Crystal, Symmetry, System, Method, Remark, Result, measured
YCu, Pm-3m, -, WC, -, "density of states within about 0.2 eV of the Fermi level 0.578 states/eV per atom; mean Fermi velocity 5.892 10⁵ m/s; Drude plasma energy (mean over directions) 5.268 eV; resistivity times mean free path, ρλ (mean over directions) 11.04 10⁻¹⁶ Ω m²", -
Ga3AlO6, "Cm, no. 8", -, MACE-MPA-0 (machine-learned potential), -, formation energy -2.30 eV per atom, -
famatinite-type Cu3AsSe4, -, pressurized to 1.5 GPa, DFT-LDA, -, lattice constant a 5.452 Å; lattice constant c 10.79 Å; density 6.020 g/cm³; mean distance to the nearest neighbour 2.337 Å; shortest distance from As to its first shell of neighbours 2.439 Å; longest distance from As to its first shell of neighbours 2.439 Å, "Cu3AsSe4 (I-42m) at ambient pressure: density = 5.61 g/cm³; Cu3AsSe4 (tetragonal, sphalerite-like, I-42m) at ambient pressure: a = 5.57, c = 10.957 Å"
NbTi7, "Im-3m, no. 229", -, MACE-MPA-0 (machine-learned potential), -, formation energy 0.08 eV per atom, -
Mo3Fe3Sn2, Amm2, -2.4% uniaxial strain along [001], MACE-MPA-0 (machine-learned potential), -, "energy relative to the unstrained cell 1.807 meV/atom; uniaxial stress, positive in tension -1.319 GPa", -
CuZnMg, "Imma, no. 74", "ε_[100] = +1.2%, uniaxial", PBE+D3(BJ), -, "density of states within about 0.2 eV of the Fermi level 0.233 states/eV per atom; uniaxial stress, positive in tension 1.971 GPa", -
AlGa2InO6, "R3, no. 146", -, GGA-PBEsol, -, hole mass (harmonic mean over directions) 1.645 m_e, -
InB3P4, P-43m, -, GGA-PBEsol, doubtful, shear modulus (Hill average) 71.24 GPa; Young's modulus (Hill average) 179.7 GPa; elastic constant C11 207.3 GPa; elastic constant C12 84.21 GPa; elastic constant C44 78.54 GPa; Poisson's ratio (Hill average) 0.261, -
SnGe, "P63/mmc, no. 194", -, PW91, doubtful: it includes the strain energy of another functional's geometry, energy relative to the P2/c structure 38.36 meV/atom, -
Hg3Mg3Se5S, "Cm, no. 8", "(001) biaxial strain, ε = +0.5%", GGA-PBE, -, lattice constant a 7.517 Å; lattice constant b 13.03 Å; lattice constant c 7.372 Å; density 5.389 g/cm³; mean distance to the nearest neighbour 2.583 Å; shortest distance from Mg to its first shell of neighbours 2.478 Å, -
Cd2HgS3, P3m1, +2% biaxial strain in the (0001) plane, r²SCAN, -, electron effective mass 0.06 electron masses, -
NiRu2Zn, P4/mmm, -, MACE-MPA-0 (machine-learned potential), -, formation energy 0.20 eV per atom, -
AlPtCo2, "Pmmm, no. 47", -, WC, -, density of states within about 0.2 eV of the Fermi level 1.154 states/eV per atom; mean Fermi velocity 2.361 10⁵ m/s; spin polarisation near the Fermi level -61.17 %; largest spin moment on one atom 1.114 μB, -
Mn3CaSr2O6, "Fmmm, no. 69", -, PBE+U, -, lattice constant a 9.381 Å; lattice constant b 11.53 Å; lattice constant c 13.64 Å, -
Ta2LiNaO6, "Pmm2, no. 25", -, DFT-LDA, -, electron effective mass 0.45 electron masses, -
SnGeO4, "Cmmm, no. 65", "(010) biaxial strain, ε = +1.5%", rigid-ion Morse (force field), -, "energy relative to the unstrained cell 9.394 meV/atom; mean in-plane stress, positive in tension 9.113 GPa", -
SnCSi2O8, "Imm2, no. 44", pressurized to 5 GPa, GGA-PBEsol, -, hole mass (harmonic mean over directions) 2.074 m_e, -
GaIn3Se4, "Cmmm, no. 65", "under uniaxial strain of +3% in the [001] direction, other dimensions fixed", r²SCAN, -, "density of states within about 0.2 eV of the Fermi level 0.353 states/eV per atom; uniaxial stress, positive in tension 2.151 GPa", -
GaIn3P4, "P-43m, no. 215", "under uniaxial strain of -3% in the [111] direction, other dimensions fixed", GGA-PBEsol, -, mean distance to the nearest neighbour 2.411 Å; shortest distance from Ga to its first shell of neighbours 2.344 Å; longest distance from Ga to its first shell of neighbours 2.367 Å, -
Co2SSb2O, "Pm, no. 6", "(010) biaxial strain, ε = +0.75%", GGA-PBEsol, doubtful, density of states within about 0.2 eV of the Fermi level 0.256 states/eV per atom, -
rock-salt HfN, Fm-3m, +2.4% biaxial strain in the (111) plane, GGA-PBE, -, volume 11.8 Å³ per atom, unstrained HfN (Fm-3m): volume = 11.53 Å³/atom (diffraction)
monoclinic aluminium niobate, "C2/m, no. 12", "(100) in-plane biaxial strain of +4.5%, no out-of-plane cell relaxation", HSE06@PBE, -, calculated smallest direct gap 5.557 eV, -
θ-aluminium oxide, -, "(001) in-plane biaxial strain of +1.6%, no out-of-plane cell relaxation", GGA-PBE, -, "hole mass (harmonic mean over directions) 4.761 m_e; energy relative to the unstrained cell 6.482 meV/atom; mean in-plane stress, positive in tension 6.581 GPa", -
Ga2NP, "R3m, no. 160", pressurized to 3 GPa, BLYP, -, volume 16.7 Å³ per atom, -